Simulation summary

Formula, Symmetry, Case, Functional, Remark, Result, experimental value
intermetallic VMn2Al5, I4/mmm, -, PBEsol, -, cell parameter a 3.814 Å; lattice parameter c 14.96 Å; ρ 4.513 g/cm^3; nearest-neighbor distance averaged over all atoms 2.570 Å; minimum interatomic distance 2.528 Å, -
aluminum titanium carbide Al4Ti3C6, R-3m, "Hf atom occupying a Ti lattice site (Hf_Ti) (site 2 of 2), 1 in 12", r2SCAN, -, cell parameter a 3.223 Å; lattice parameter c 47.24 Å; average distance from the dopant site to its 6 nearest neighbors 2.286 Å; change in cell volume per atom 0.924 %, -
PdNiZnIn, F-43m, -, r2SCAN, -, cell parameter a 6.168 Å; ρ 9.773 g/cm^3; nearest-neighbor distance averaged over all atoms 2.671 Å; minimum interatomic distance 2.671 Å, -
cadmium mercury telluride Cd3HgTe4, I-42m, "Se atom occupying a Te lattice site (Se_Te), 1 in 16", r2SCAN, -, cell parameter a 6.541 Å; lattice parameter c 13.05 Å; average distance from the dopant site to its 4 nearest neighbors 2.702 Å; change in cell volume per atom -1.185 %, -
intermetallic HfTa3V8, P3m1, "Bi atom occupying a Ta lattice site (Bi_Ta) (next to 4 Ta and 12 V), 11.1% Bi", r2SCAN, -, cell parameter a 5.114 Å; lattice parameter c 8.131 Å; average distance from the dopant site to its 16 nearest neighbors 3.051 Å; change in cell volume per atom 1.084 %, -
intermetallic TiIrRhIn, I-4m2, "Mg atom occupying an In lattice site (Mg_In), 1 in 8", r2SCAN, -, cell parameter a 4.232 Å; lattice parameter c 6.911 Å; average distance from the dopant site to its 12 nearest neighbors 2.785 Å; change in cell volume per atom -0.673 %, -
SrAgTeF, P4/nmm, -, HSE06, -, cell parameter a 4.349 Å; ρ 6.190 g/cm^3; nearest-neighbor distance averaged over all atoms 2.718 Å; mean Ag–neighbor distance (8 nearest neighbors) 2.985 Å, a = 4.34 Å
Sn3Si5C3Ge5, Pm, "P atom occupying a Ge lattice site (P_Ge) (site 1 of 5), 1 in 10", r2SCAN, -, cell parameter a 6.562 Å; lattice parameter b 3.762 Å; lattice parameter c 12.50 Å; average distance from the dopant site to its 4 nearest neighbors 2.316 Å; change in cell volume per atom -1.007 %, -
Sn7GeSi6, R3m, "In atom occupying a Sn lattice site (In_Sn) (site 6 of 7), 1 in 21", r2SCAN, -, cell parameter a 4.229 Å; lattice parameter c 74.09 Å; average distance from the dopant site to its 4 nearest neighbors 2.682 Å; change in cell volume per atom -0.348 %, -
Y8Ni, P-62m, -, r2SCAN, -, cell parameter a 9.180 Å; lattice parameter c 3.681 Å, -
gadolinium aluminum oxide GdAlO3, Imma, -, PBEsol, -, cell parameter a 5.225 Å; lattice parameter b 7.427 Å; lattice parameter c 5.278 Å, -
Ag3AsSe4, P-43m, "S atom occupying a Se lattice site (S_Se), 1 in 16", r2SCAN, -, cell parameter a 5.921 Å; average distance from the dopant site to its 4 nearest neighbors 2.459 Å; change in cell volume per atom -0.832 %, -
Y3Cu8Ga, Cm, -, r2SCAN, -, cell parameter a 8.853 Å; lattice parameter b 5.114 Å; lattice parameter c 8.900 Å, -
zirconium nickel silicide ZrNi2Si2, I4/mmm, "Ag atom occupying a Ni lattice site (Ag_Ni), 1 in 10", r2SCAN, -, cell parameter a 3.771 Å; lattice parameter c 9.764 Å; average distance from the dopant site to its 4 nearest neighbors 2.407 Å; change in cell volume per atom 2.399 %, -
In3N2P, P1, -, r2SCAN, -, cell parameter a 3.729 Å; lattice parameter b 6.137 Å; lattice parameter c 9.938 Å, -
Fe2NiAs, I4/mmm, "Sn substituting for As, 1 in 9", r2SCAN, -, cell parameter a 3.542 Å; lattice parameter c 7.849 Å; average distance from the dopant site to its 12 nearest neighbors 2.648 Å; change in cell volume per atom 1.178 %, -
rubidium thallium cadmium selenide RbTlCdSe2, C2/m, "Pb atom occupying a Tl lattice site (Pb_Tl), 16.7% Pb", r2SCAN, -, cell parameter a 17.65 Å; lattice parameter b 4.416 Å; lattice parameter c 9.873 Å; average distance from the dopant site to its 3 nearest neighbors 2.911 Å; change in cell volume per atom -2.257 %, -
neptunium sulfide NpS, Fm-3m, -, PBEsol, -, cell parameter a 5.416 Å; ρ 11.25 g/cm^3; nearest-neighbor distance averaged over all atoms 2.708 Å; mean S–neighbor distance (6 nearest neighbors) 2.708 Å, "a = 5.527 Å (NaCl type, 298 K)"
Ba3ZrTi2O9, P-3m1, -, r2SCAN, -, cell parameter a 5.746 Å; lattice parameter c 7.046 Å, -
Sr3Cu2Zn2Sb4, P-3m1, -, r2SCAN, -, cell parameter a 4.517 Å; lattice parameter c 16.55 Å, -
LaYO2, R-3m, "Hf substituting for Y, 1 in 7", PBEsol, -, cell parameter a 3.816 Å; lattice parameter c 19.16 Å; average distance from the dopant site to its 2 nearest neighbors 2.010 Å; change in cell volume per atom -0.952 %, -
high-temperature hexagonal BaAl2O4, -, "Fe atom occupying an Al lattice site (Fe_Al), 25% Fe", HSE06, -, cell parameter a 5.260 Å; lattice parameter c 8.954 Å; average distance from the dopant site to its 4 nearest neighbors 1.858 Å; change in cell volume per atom 2.715 %, -
SnPt3S2Se6, -, sheet, HSE06, -, cell parameter a 3.682 Å; lattice parameter b 12.70 Å; vertical height h between the lowest and highest atoms 3.096 Å, -
titanium iron oxide TiFeO4, I-4m2, "Os atom occupying a Fe lattice site (Os_Fe), 1 in 5", r2SCAN, doubtful, cell parameter a 3.781 Å; lattice parameter c 9.568 Å; average distance from the dopant site to its 6 nearest neighbors 1.906 Å; change in cell volume per atom 3.598 %, -